Computed values

Within GGA-PBE, a neutral Ge vacancy in rutile germanium(IV) oxide in P42/mnm, no. 136 (24-atom supercell) is found to have a total spin magnetic moment of the cell of 3.969 μ_B and a highest spin magnetic moment among all atomic sites of 0.509 μ_B.

Within AM05, Ge (germanium) is found to have a mean atomic volume of 23 Å³ per atom. When it is measured, the volume is 22.63 Å³/atom (diffraction).

Within r²SCAN, the (11-20) face of anti-CdCl2-type yttrium hypocarbide (3.6-Å-thick slab) is found to have a density of states N(E) averaged over approximately E_F ± 0.2 eV of 0.835 states/eV per atom.

Within rev-vdW-DF2, a neutral Ge vacancy (next to 3 Co and 6 Ti) in Ti3Co3Ge2Si in P3, no. 143 (27-atom supercell) is found to have a density of states N(E) averaged over approximately E_F ± 0.4 eV of 0.717 states/eV per atom.

Within GGA-PBEsol, substitutional Al on the Sn site (site 1 of 2) in CdZnSn2O6 in R3, no. 146 (1 of 8 replaced) is found to have a lattice parameter along the a axis of 5.371 Å, a c lattice constant of 14.36 Å, an average nearest-neighbor distance at the 6-coordinate dopant site of 1.948 Å and a change in average atomic volume of -1.966 %.

InGa3Se4 in P3m1, no. 156 was studied in PBE+D3(BJ), where its lattice parameter along the a axis equals 3.832 Å and its c lattice constant equals 16.18 Å.

Within GGA-PBE, substitutional Sn on the Sc site in ScIn2GaO6 in R3, no. 146 (1 of 4 replaced) is found to have a lattice parameter along the a axis of 5.439 Å, a c lattice constant of 14.41 Å, an average nearest-neighbor distance at the 6-coordinate dopant site of 2.148 Å and a change in average atomic volume of 1.409 %.

Within DFT-LDA, a (11-20) film of Ga2NAs (about 7 Å thick (on the ordered crystal's own axes), with Sb for the outermost As) is found to have an E_vac − E_VBM of 4.9 eV.

Within GGA-PBE, the (001) face of B27 iron monoboride (8.0-Å-thick slab) is found to have a net spin moment of 0.9 μB/atom.

Within r²SCAN, Al5InN2P4 in Pm, no. 6 is found to have an average nearest-neighbor distance for indium atoms of 2.230 Å and an average nearest-neighbor distance for aluminum atoms of 2.017 Å.

The (010) surface of TaVO5 in P21/m (5.6 Å film) was studied in r²SCAN, where its calculated electronic band gap equals 2.4 eV.

Within GGA-PBEsol, Ru substituting for Ir in IrCo3GeSi3 in R3 (1 in 4) is found to have a substitutional energy of 0.0 eV.